DFT results

Compound; Symmetry; System; Functional; Remark; Net moment [μB/atom]; experimental value
CrRh3; Pm-3m; +2% biaxial strain in the (001) plane; DFT-PBEsol; -; 0.3; -
tetragonal Ba3Gd2Se6; I4/mmm, No. 139; on the lattice of Ba3Lu2Se6; PBEsol+SOC; -; 1.3; -
LiLa2RuO6; P21/c; -2% uniaxial strain along [100]; DFT-HSE06; -; 0.3; -
orthorhombic Fe2CoPt2Ni3; Pmmm, No. 47; at 16 GPa; DFT-PBEsol; -; 1.3; -
PdCo6Au2In3; P3m1; -; DFT-r2SCAN; -; 0.9; -
orthorhombic MgV2O5; Cmcm, No. 63; -; LDA+U; -; 0.2; -
tetragonal CaMnIrGe2; I-4m2, No. 119; -; DFT-r2SCAN; -; 0.6; -
CoNi5Ti; I4mm; -; DFT (LDA); -; 0.5; -
tetragonal TaMnRh2; P4/mmm, No. 123; -; DFT-PBEsol; -; 1.0; -
monoclinic LaFeC2; Cc, No. 9; on the lattice of CeFeC2; HISS; -; 0.4; -
tetragonal Sr2Ag2CoO2Se2; I4/mmm, No. 139; -; DFT-HSE06; -; 0.3; -
orthorhombic Co6Ag2FeNi; Amm2, No. 38; -; GAM; -; 1.4; -
TiAl3-type VPt3; -; -0.75% biaxial strain in the (100) plane; DFT-PBEsol; -; 0.1; unstrained VPt3 (I4/mmm): saturation moment per atom 0.025 μB (4.2 K, high-field magnetization to 150 kOe)
orthorhombic Ti3VRu2Si4; Amm2, No. 38; -1.5% uniaxial strain along [010]; DFT-r2SCAN; -; 0.1; -
tetragonal SmTi2AlN; P4/mmm, No. 123; at 4.5 GPa; DFT-PBEsol; -; 1.2; -
rhombohedral Eu3SnZnTe5; R3m, No. 160; at 2 GPa; DFT-HSE06; -; 2.1; -
cubic MoO2; Pa-3, No. 205; on the lattice of RuO2; SCAN+rVV10; -; 0.7; -
trigonal Co2NiSi2; P3m1, No. 156; -; OFR2; -; 0.3; -
cubic PuOs2; Fd-3m, No. 227; -; LDA (VWN); -; 1.4; -
monoclinic NiAlCl6; C2/m, No. 12; +4.5% biaxial strain in the (100) plane; DFT (LDA); -; 0.1; -
CaCe2O4; Fd-3m; -; sX-LDA; -; 0.3; -
rhombohedral Fe3Ni5; R-3m, No. 166; +0.8% biaxial strain in the (0001) plane; DFT-r2SCAN; -; 1.5; -
monoclinic RuIrCo4; C2/m, No. 12; -; BEEF-vdW; -; 1.3; -
TiFe3Al2; P4/mmm; -; DFT-r2SCAN; -; 0.4; -
rhombohedral W2Co3Cu; R-3m, No. 166; on the lattice of Nb2Co3Cu; mBEEF; -; 1.0; -
tetragonal SrPtMnGe2; I-4m2, No. 119; -; SCAN; -; 0.7; -
trigonal Co2Pt7; P-31m, No. 162; -; DFT-HSE06; -; 0.8; -
Heusler NbCo2Al; Fm-3m, No. 225; -; vdW-DF2; -; 0.5; saturation moment per atom 0.3375 μB
Y4FeRuCo2; Pm; -0.75% biaxial strain in the (010) plane; DFT-HSE06; doubtful: the cells may be in different spin or electronic states, so their differences needn't come from the stated change; 0.6; -
orthorhombic MnCo4Al2Cd; Pmmm, No. 47; -; DFT-r2SCAN; -; 0.8; -
orthorhombic TaFeIrNi; Pmmm, No. 47; -; DFT-PBEsol; -; 0.4; -
B20 MnSi; P2_13, No. 198; -; WC; -; 0.5; saturation moment per atom 0.2 μB (magnetization measurement)